First-principles data

With hybrid DFT (HSE06), we obtain for Y<sub>3</sub>Au<sub>3</sub>Se<sub>5</sub>S [R3] a calculated band gap of 0.65 eV.
Calculations on the Pb<sub>Sb</sub> defect in rhombohedral antimony [R-3m] (1 of 32 replaced) with DFT (LDA) yield an electronic density of states near the Fermi level (within about 0.4 eV) of 0.262 states/eV per atom.
With DFT (PBEsol), we obtain for NaLiCu2O2 [Immm] a Γ-point frequency of the computational cell's topmost phonon branch of 617.5 cm⁻¹.
Calculations on the Ni<sub>2</sub>ScLuSb<sub>2</sub> (11-20) surface [R3m] (8.6-Å-thick slab) with DFT (PBE) (remark: doubtful: it includes the strain energy of another functional's geometry) yield a surface energy γ of 1.32 J m-2.
With PW91, we obtain for the (100) surface plane of hafnium oxide (HfO<sub>2</sub>) [P4<sub>2</sub>/nmc] (7.2-Å-thick slab) an ionization energy of 5.88 eV.
Calculations on Ta3W3C5 [Cm] with PET-OMAD-S (machine-learned potential) yield a volume of 11.2 Å³/atom.
With DFT (PBE), we obtain for the N<sub>i</sub>[0] defect in NbZrC<sub>2</sub> [R-3m] (pure-element reservoirs, 28-atom supercell) a formation enthalpy of 2.95 eV.
With PET-OMAD-S (machine-learned potential), we obtain for zinc selenide (ZnSe) a formation energy per atom of -0.67 eV atom⁻¹. Experiment gives it a formation enthalpy of -163.2 kJ/mol (298 K).
With MEAM (force field), we obtain for CsCl-type cobalt aluminide a G<sub>VRH</sub> of 110.8 GPa, a Young's modulus (Voigt–Reuss–Hill average) of 270.8 GPa, a single-crystal elastic constant C11 of 267.5 GPa, a single-crystal elastic constant C12 of 110.1 GPa, a single-crystal elastic constant C44 of 139.3 GPa and a Hill-averaged Poisson ratio of 0.222. Experimentally, it has a Young's modulus of 294 GPa (B2).
With DFT (PBEsol), we obtain for the Va<sub>P</sub>[0] defect in InGa<sub>2</sub>P<sub>2</sub>As [Cm] (pure-element reservoirs, 30-atom supercell) a formation enthalpy of 3.00 eV.
With DFT (PBEsol), we obtain for the beta-tin nitride (0001) surface (5.2-Å-thick slab) (remark: doubtful: the gap is so narrow that the bands may be crossed or inverted) a calculated band gap of 0.05 eV. Experimentally, bulk Sn3N4 (γ, spinel, Fd-3m) has a band gap of 1.55 eV.
Calculations on the B-tantalum pentoxide (001) surface (8.1-Å-thick slab) with PET-OMAD-S (machine-learned potential) yield a surface energy γ of 1.64 J m-2.
Calculations on the (311) surface plane of germanium (Ge) (H-terminated 5.2 Å slab) with DFT (PBE) yield an electron affinity of 3.38 eV.
With PBE+D3(BJ), we obtain for zinc metasilicate (ZnSiO<sub>3</sub>) [C2/m] a formation energy per atom of -2.10 eV atom⁻¹. When ZnSiO3 (phase not stated) is measured, the formation enthalpy is -1232 kJ/mol (298 K).
Calculations on Si substituting for As in InGaPAs [I212121] (1 in 8) with DFT (PBE) yield a substitution energy of 1.46 eV.
With SevenNet-0 (machine-learned potential), we obtain for MgZnO2 [P-4m2] a bulk modulus K of 121 GPa.
With r2SCAN+D3(BJ)-ATM, we obtain for CuAu-I Ga<sub>0.5</sub>Al<sub>0.5</sub>As a G<sub>VRH</sub> of 46.52 GPa, a Young's modulus (Voigt–Reuss–Hill average) of 116.0 GPa, a Hill-averaged Poisson ratio of 0.247, a longitudinal wave velocity of the polycrystalline aggregate of 5.526 km/s, an aggregate shear-wave velocity V<sub>S</sub> of 3.204 km/s and a θ<sub>D</sub> from the mean sound velocity of 374.5 K.
With HSE06@PBE, we obtain for the MgSrSe<sub>2</sub> (110) surface [P4/mmm] (8.9-Å-thick slab) a calculated smallest valence-to-conduction band gap at the same k-point of 1.804 eV.
Calculations on the Cu<sub>2</sub>As (001) surface [P4/nmm] (5.9-Å-thick slab) with LDA (VWN) (remark: doubtful: it includes the strain energy of another functional's geometry) yield a surface energy γ of 0.96 J m-2.
With DFT (PBEsol), we obtain for the Sb<sub>As</sub>[0] defect (site 1 of 3) in ordered GaAs<sub>0.6</sub>Sb<sub>0.4</sub> [Cm] (30-atom host supercell) an average outward breathing displacement of the defect's nearest neighbours of 0.135 Å and a maximum displacement of a host atom from its unrelaxed position of 0.152 Å.
With DFT (LDA), we obtain for the Va<sub>Al</sub>[0] defect (next to 6 Al and 6 Ni) in Al<sub>5</sub>Ni<sub>3</sub> [C2/m] (32-atom host supercell) an electronic density of states near the Fermi level (within about 0.4 eV) of 0.422 states/eV per atom.
With DFT (LDA), we obtain for the ordered Ga<sub>0.5</sub>Al<sub>0.5</sub>N (11-20) surface [R-3m] (4.4-Å-thick slab) a work function Φ of 4.81 eV.
With MACE-MPA-0+D3(BJ) (machine-learned potential), we obtain for the Br<sub>O</sub> defect (next to 1 Cd and 3 Mg) in ZnCdMgO<sub>3</sub> [P1] (1 of 12 replaced) a substitution energy of 2.54 eV.
With DFT (PBEsol), we obtain for rock-salt ScS [Fm-3m] an electronic density of states near the Fermi level (within about 0.2 eV) of 0.507 states/eV per atom and an average Fermi velocity of 7.512 10⁵ m/s.
Calculations on the Pt<sub>Ni</sub> defect in nickel cobalt sulfide (NiCo<sub>2</sub>S<sub>4</sub>) [I4<sub>1</sub>/amd] (1 of 4 replaced) with SevenNet-l3i5 (machine-learned potential) yield a substitution energy of 0.19 eV.
Calculations on a sheet of CdI2-type magnesium chloride (1L nanosheet) with PBE0@PBE yield an ionization energy of 9.60 eV.
Calculations on L12 AuPd<sub>3</sub> with DFT (r2SCAN) yield a G<sub>VRH</sub> of 48.28 GPa, a Young's modulus (Voigt–Reuss–Hill average) of 132.8 GPa, a Hill-averaged Poisson ratio of 0.376, a longitudinal wave velocity of the polycrystalline aggregate of 4.202 km/s, an aggregate shear-wave velocity V<sub>S</sub> of 1.874 km/s and a θ<sub>D</sub> from the mean sound velocity of 252.0 K.
With MACE-MPA-0 (machine-learned potential), we obtain for Fe2GeSi [P21] a volume of 11.7 Å³/atom.
With revPBE+D3, we obtain for the Ga<sub>2</sub>InSb<sub>3</sub> (11-20) surface [P3m1] (8.8-Å-thick slab) an ionization energy of 4.36 eV.
With hybrid DFT (HSE06), we obtain for a sheet of VNbTa<sub>2</sub>TeSe<sub>7</sub> (remark: doubtful: this k-mesh is coarse for a metal) a work function Φ of 4.93 eV.
With optB88-vdW, we obtain for a (110) film of MgTiAgTl (about 10 Å thick) (remark: doubtful) a N(E<sub>F</sub>) of 0.798 states/eV per atom.
With DFT (PBEsol), we obtain for cubic perovskite potassium magnesium fluoride a volume of 12.7 Å³/atom. Experimentally, it has a volume of 12.70 Å³/atom (diffraction).